Na<sub>3</sub>Ag<sub>2</sub> (P4/mmm), shear strain of +3% between the [100] and [001] directions by PBEsol -> theoretical E<sub>g</sub> 0.00 eV
Au4Ag5Sn3 (P3m1) by PET-OMat-S (machine-learned potential) -> heat of formation -0.06 eV per atom
ScPbSe<sub>2</sub>I (I-4m2) by HSEsol -> theoretical E<sub>g</sub> 1.49 eV
gamma-molybdenum monocarbide (P-6m2), under uniaxial strain of -0.5% in the [0001] direction by LDA -> cell volume per atom 9.9 Å³ per atom
InS, sheet by LDA -> theoretical E<sub>g</sub> 1.96 eV
lithium manganese(III) oxide (Fddd), under biaxial strain of -2.25% in the (001) plane by PBEsol -> hole eff. mass (directional harmonic avg.) 1.963 mₑ, maximum local spin moment 3.402 Bohr magnetons, E<sub>strain</sub> 8.924 meV atom⁻¹, avg. in-plane stress (+ = tension) -7.100 GPa [expt.: LiMnO2 (Pmmn): ordered moment 3.69 μB (for Mn, at 11 K, by neutron diffraction, on a powder)]
Ag<sub>5</sub>In<sub>3</sub>Sn<sub>4</sub> (Pmm2) by PBE -> density of states N(E) averaged over approximately E<sub>F</sub> ± 0.4 eV 0.389 states/eV per atom
NiZnN<sub>2</sub>Cl<sub>2</sub> (Amm2) by rev-vdW-DF2 -> heat of formation 0.18 eV per atom